Calculated properties

Crystal, Space group, Case, expt., Functional, Remark, Result
Ti2AlCu, P4mm, -, -, AM05, -, average DOS within approximately ±0.2 eV of the Fermi level 0.772 states/eV per atom; mean carrier speed at the Fermi energy 2.565 10⁵ m/s
trigonal ordered MoS1.5Se0.5, "P3m1, trigonal", -, -, GFN1-xTB (tight binding), doubtful: it relaxed to a cell whose proportions differ from the given one's by over 8%; without LO-TO splitting, highest phonon wavenumber at q = 0 (without LO–TO splitting) 398 1/cm
BiInGa2O6, P-3m1, -, -, MACE-MPA-0 (machine-learned potential), without LO-TO splitting, highest phonon wavenumber at q = 0 (without LO–TO splitting) 606 1/cm
monoclinic ZrNb2N3, "C2/m, monoclinic", -, -, r2SCAN meta-GGA, -, ⟨d⟩ from the Zr site to its 6 NNs 2.235 Å
cubic ordered Zr0.25Ti0.75N, "Pm-3m, cubic", -, -, RPBE, -, V/N 10.5 Å³/atom
monoclinic ordered In0.5Ga1.5O3, "Cm, monoclinic", +1.2% isotropic strain within the (100) plane, -, GGA-PBE, -, energy difference ΔE with respect to the unstrained lattice 1.497 meV per atom; mean in-plane stress σ_∥ (positive = tensile) 1.754 GPa
rhombohedral NaBiS2, "R-3m, rhombohedral", at p = 4.5 GPa, "NaBiS2 (alloy, Fm-3m): band gap = 1.4 eV (nanostructure, optical absorption)", PBE+D3, -, calculated E_g^dir 1.452 eV
trigonal YSc2In3N6, "P3m1, trigonal", -, -, PET-OMAD-S (machine-learned potential), -, second-order elastic constant C44 84.81 GPa; ν_VRH 0.263; longitudinal acoustic velocity (polycrystalline average) 6.763 km/s; transverse wave speed c_T in a polycrystalline solid 3.833 km/s; elastic-constant Debye temperature T_D 548.7 K